Simulation summary

## FeIr2Co (Pmmn, #59)
DFT (PBEsol) results
average DOS within approximately ±0.2 eV of the Fermi level: 1.259 states/eV per atom
spin polarization around the Fermi energy: 25.93 %
maximum spin magnetic moment on a single atom: 1.898 μ_B

## rock-salt ZnS (Fm-3m, #225)
PBEsol+D3(BJ) results
cell volume per atom: 15.2 Å3/atom
experimental value: ZnS (P63mc): volume 19.81 Å³/atom (diffraction)

## TaTcIrIn (P42/mmc)
r2SCAN meta-GGA results
crystallographic density D_x: 14.91 g/cm³
mean NN distance: 2.767 Å
unit-cell edge length a: 4.484 Å
unit-cell parameter c: 6.488 Å
average distance from the In site to its 8 nearest neighbors: 2.767 Å

## CdZrN2 (I41/amd, #141), uniaxial [001] strain of +0.5%
HSE06 hybrid DFT results
cell volume per atom: 12.9 Å3/atom

## C8H32B6CrO2 (P21/c, #14), 3 GPa
TASK results
remark: not the ground state; doubtful: the run may have ended in a false, metastable or unconverged electronic or spin state
maximum spin magnetic moment on a single atom: 2.115 μ_B

## Pb5Si10C (P3m1)
DFT (PBEsol) results
enthalpy of formation: 0.42 eV/atom

## Pb2ZnS3 (Immm, #71)
DFT-LDA results
Voigt–Reuss–Hill shear modulus: 17.62 GPa
VRH Young's modulus: 48.80 GPa
Poisson's ratio (Hill): 0.385
longitudinal sound speed in the polycrystalline material: 3.561 km s⁻¹
isotropic aggregate V_S: 1.541 km s⁻¹
Debye temperature Θ_D from the average sound velocity: 186.4 K

## Hf2CAs (P63/mmc), -1% biaxial strain in the (0001) plane
v2-sregTM results
calculated E_gap: 0.00 eV

## Sc2ZrPd (P4/mmm, #123), (001) plane strained biaxially by +1%
PET-OMAD-S (machine-learned potential) results
ΔE vs. the undeformed cell: 0.948 meV per atom
average in-plane normal stress (+ tensile, − compressive): 0.682 GPa

## RuAg2Cu3 (P3m1)
WC results
net magnetic moment μ: 0.07 μB/atom

## BaAl (P-1)
r2SCAN meta-GGA results
Debye temperature Θ_D from the average sound velocity: 190.5 K

## Nd2FeCoO6 (P4/mmm, #123)
PET-OMat-S (machine-learned potential) results
lowest zone-center optical phonon frequency (negative if imaginary): -63.59 cm^-1

## Y3PtZn2 (P-3m1, #164)
DFT (PBEsol) results
enthalpy of formation: -0.65 eV/atom

## L12 TiCo3 (Pm-3m), +0.75% uniaxial strain along [111]
DFT-LDA results
net magnetic moment μ: 0.00 μB/atom

## Y2Cd3Si2 (C2/m)
r2SCAN meta-GGA results
enthalpy of formation: -0.48 eV/atom

## Al5N2As3 (R3m), on the lattice of Ga5N2As3
r2SCAN meta-GGA results
mean NN distance: 2.154 Å
average distance from the Al site to its first coordination shell: 2.275 Å

## La2Cu2AlInGa4 (Pmm2, #25), in the unit cell of La2Au2AlInGa4
DFT (PBEsol) results
Debye temperature Θ_D from the average sound velocity: 299.0 K

## Hf4BO3 (Pm-3m)
r2SCAN meta-GGA results
average DOS within approximately ±0.2 eV of the Fermi level: 0.419 states/eV per atom

## Li2GeSe3 (Cm)
HSE06 hybrid DFT results
calculated minimum direct band gap: 0.739 eV

## FeW3 (Fm-3m, #225)
r2SCAN meta-GGA results
net magnetic moment μ: 0.54 μB/atom

## V11Mo (Immm, #71), uniaxial [010] strain of +1.5%
DFT (PBEsol) results
cell volume per atom: 13.2 Å3/atom

## NiAs-type IrSn, (11-20) in-plane biaxial strain of +1.5%, no out-of-plane cell relaxation
r2SCAN meta-GGA results
average DOS within approximately ±0.2 eV of the Fermi level: 0.383 states/eV per atom
⟨v_F⟩: 7.995 10⁵ m/s
ΔE vs. the undeformed cell: 10.42 meV per atom
average in-plane normal stress (+ tensile, − compressive): 5.525 GPa

## Ni5GaAs (P4/mmm, #123)
optB88-vdW results
remark: doubtful: it includes the strain energy of another functional's geometry
enthalpy of formation: -0.27 eV/atom

## Ba2AsTaO6 (Fm-3m, #225)
MACE-MPA-0 (machine-learned potential) results
remark: without LO-TO splitting
highest Γ-point phonon frequency: 719 cm^-1

## Ti3Pt4Bi4 (I-42m, #121)
r2SCAN meta-GGA results
enthalpy of formation: -0.60 eV/atom

## SrNiO2 (Cmcm, #63)
r2SCAN meta-GGA results
calculated E_gap: 0.00 eV

## PbTe (P63/mmc, #194)
WC results
directionally averaged hole effective mass (harmonic mean): 0.194 m0
experimental value: PbTe (Fm-3m): hole mass 0.2 m_e (overall value)

## Sn5S3Te2 (Immm, #71)
DFT (PBEsol) results
lowest zone-center optical phonon frequency (negative if imaginary): -80.76 cm^-1

## PdFe5B2 (Immm, #71), spin-polarized, FM
HSE06 hybrid DFT results
net magnetic moment μ: 1.63 μB/atom

## CaLaCuAsP (Cm, #8)
DFT (PBEsol) results
crystallographic density D_x: 4.787 g/cm³
mean NN distance: 2.684 Å
unit-cell edge length a: 7.305 Å
b lattice parameter: 12.65 Å
unit-cell parameter c: 7.848 Å
conventional unit cell angle β: 90.03 deg

## Co4NiVS8 (R3m), +3% biaxial strain in the (0001) plane
OFR2 results
net magnetic moment μ: 0.20 μB/atom

## La3Se4 (R-3m, #166)
optPBE-vdW results
enthalpy of formation: -1.97 eV/atom
experimental value: La3Se4 (I-43d): formation enthalpy -1340 kJ/mol, or -1.984 eV/atom (298 K)